DFT results

formula	symmetry	case	method	remark	result	expt.
HgCdMgSe₃	P-4m2	-	DFT-PBEsol	without LO-TO splitting	highest-frequency Γ mode without LO–TO splitting 303 cm-1	-
Al₂In₃P₂As₃	R3m	-	PET-OMat-S+D3(BJ) (machine-learned potential)	-	atomic volume 25.0 A^3/atom	-
Sr₄Ca	R-3m	-	r2SCAN+SOC	-	E_f 0.02 eV atom⁻¹	-
PdOsSb	F-43m	-	DFT-HSE06	-	E_f 0.23 eV atom⁻¹	-
Ba₄Si₃O₁₀	I4/mmm	-	DFT-PBEsol	-	CBM effective mass 0.44 m0	-
Mo4WRu3	I4/mmm	-	DFT-PBEsol	-	calculated VBM–CBM gap 0.00 eV	-
CaZrRhAl	F-43m	-	PET-OMat-S (machine-learned potential)	-	polycrystalline longitudinal sound velocity 5.014 km/s; polycrystalline transverse sound velocity 2.508 km/s; elastic Debye temperature θ_D 316.1 K	-
SnC2N2Se2	P-1	-	rVV10	-	atomic volume 21.4 A^3/atom	-
Ca3GeO	Imma	-	DFT-PBEsol	-	ω_max(Γ) of the simulation cell 380.8 cm-1	-
InZr₃B	Pm-3m	-	DFT (LDA)	-	atomic volume 19.3 A^3/atom	-
W₃SiGe₅	C2	under +5.4% shear between [001] and [010]	HISS+SOC	-	calculated VBM–CBM gap 0.00 eV	-
Al₃TaTi₂	Pmmm	-	HSE12s	without LO-TO splitting	highest-frequency Γ mode without LO–TO splitting 324 cm-1	-
Ni₂PtMn	P4/mmm	-	DFT-HSE06	without LO-TO splitting	highest-frequency Γ mode without LO–TO splitting 251 cm-1	-
Sr2Ca2Mg2AsP3	Cm	-	DFT-PBEsol	-	atomic volume 24.5 A^3/atom	-
Ti₂Te	P6₃/mmc	-	DFT-PBEsol	-	wavenumber of the lowest-lying optical phonon at the Brillouin zone centre (negative if imaginary) 74.77 cm-1	-
Sc6As2PSe3	C2/m	+1.2% uniaxial strain along [100]	HSE03	-	atomic volume 20.0 A^3/atom	-
AuPt₂Y₂Ca	I4mm	-	optB88-vdW	doubtful: it includes the strain energy of another functional's geometry	E_f -1.13 eV atom⁻¹	-
GaZn₂Rh	P4/mmm	fixed RhCu₂Ga cell	DFT-HSE06	-	density of states N(E) averaged over approximately E_F ± 0.2 eV 0.290 states/eV per atom; Fermi velocity averaged over the Fermi surface 9.948 10⁵ m/s	-
ScRuCo2C	P4/mmm	+2% biaxial strain in the (001) plane, other dimensions held	DFT-r2SCAN	-	average nearest-neighbor distance 2.130 Å; shortest bond length from Ru to its first coordination sphere 2.011 Å; largest Ru–ligand distance in the first coordination shell 2.011 Å	-
Mg₄RbSb₃	R-3m	-	r2SCAN+D4	-	CBM effective mass 0.30 m0	-
TiTa₂Si₃C₆	P3m1	under +1.2% shear between [0001] and [11-20]	DFT-PBEsol	-	density of states N(E) averaged over approximately E_F ± 0.4 eV 0.310 states/eV per atom; E(ε) − E(0) 0.244 meV/atom; shearing stress 0.559 GPa	-
Al₇As₅Sb₂	R3m	pressurized to 1.5 GPa	DFT-HSE06	-	atomic volume 24.2 A^3/atom	-
TaW3	Immm	+2% biaxial strain in the (001) plane	DFT-HSE06	-	density of states N(E) averaged over approximately E_F ± 0.2 eV 0.296 states/eV per atom; Fermi velocity averaged over the Fermi surface 8.408 10⁵ m/s; E(ε) − E(0) 18.01 meV/atom; average in-plane stress (tensile positive) 8.858 GPa	-
SnAlSc	I4/mmm	-	PET-OMat-S (machine-learned potential)	-	K_0 68 GPa	-
InAsO4	Cmcm	-	DFT-HSE06	-	E_f -1.47 eV atom⁻¹	InAsO4 (phase not stated): formation enthalpy -233.8 kcal/mol (298 K)
LaPt3B	P4mm	-	DFT-r2SCAN	-	density of states N(E) averaged over approximately E_F ± 0.2 eV 0.125 states/eV per atom; directionally averaged bare plasma frequency 3.590 eV; basal-plane Drude plasma energy ħω_p 3.587 eV; intraband plasma frequency ω_p (E ∥ c) 3.595 eV; orientation-averaged ρλ product 33.36 10⁻¹⁶ Ω m²; resistivity–mean free path product in the basal plane 33.92 10⁻¹⁶ Ω m²	-
V₃TiCN₃	Pm-3m	-	DFT (LDA)	-	atomic volume 8.6 A^3/atom	-
IrCuY₂	P4/mmm	-	optB88-vdW	-	density of states N(E) averaged over approximately E_F ± 0.4 eV 0.610 states/eV per atom	-
MnP-type WP	Pnma	+2% uniaxial strain along [100]	DFT-r2SCAN	-	unit cell dimension a 5.852 Å; length of lattice vector b 3.254 Å; unit-cell edge length c 6.162 Å; theoretical density 12.16 g/cm3; average nearest-neighbor distance 2.472 Å; shortest bond length from P to its first coordination sphere 2.472 Å	WP (Pnma): a = 5.717, b = 3.238, c = 6.219 Å (diffraction, on the paper's own axes); unstrained WP (MnP type, Pnma): density 12.06 g/cm³ (direct density measurement)
MgSn2S2Se	Immm	-	DFT-HSE06	-	E_f -0.68 eV atom⁻¹	-
Ga₃CuSb₂Se₂	P-4m2	-	DFT-HSE06	-	E_f -0.39 eV atom⁻¹	-
Ga₂In₃Sc₃N₈	P2/m	(010) plane strained biaxially by +2.4%, remaining dimensions unchanged	DFT-PBEsol	doubtful	one-third of the trace of the high-frequency dielectric tensor 10.16; orientationally averaged refractive index in the long-wavelength limit 3.188	-